Computed values

PBE gives Ti3Nb2N5 (R-3m, rhombohedral) ((10-10) in-plane biaxial strain of -3.6%) an atomic volume of 9.7 Å^3/atom.
EAM (force field) predicts that Fe3CoPt4Ni4 (Pmm2, orthorhombic) (+1% axial strain in the [100] direction) has an atomic volume of 12.0 Å^3/atom.
MACE-MPA-0 (machine-learned potential) gives GaBNP (P3m1, trigonal) an atomic volume of 12.2 Å^3/atom.
PBE gives CaY (Pm-3m, cubic) an atomic volume of 35.8 Å^3/atom.
rSCAN gives CuPt-type In0.5Ga0.5As an atomic volume of 25.6 Å^3/atom.
LDA gives GeTiO4 (Cmmm, orthorhombic) an atomic volume of 9.6 Å^3/atom.
GFN1-xTB (tight binding) gives Pb6HgZnTe8 (P2/m, monoclinic) an atomic volume of 29.1 Å^3/atom.
In experiments on PbF2 (Fm-3m), the volume is 18.02 Å³/atom (diffraction). PBEsol predicts that PbF2 (Fm-3m) has an atomic volume of 17.0 Å^3/atom.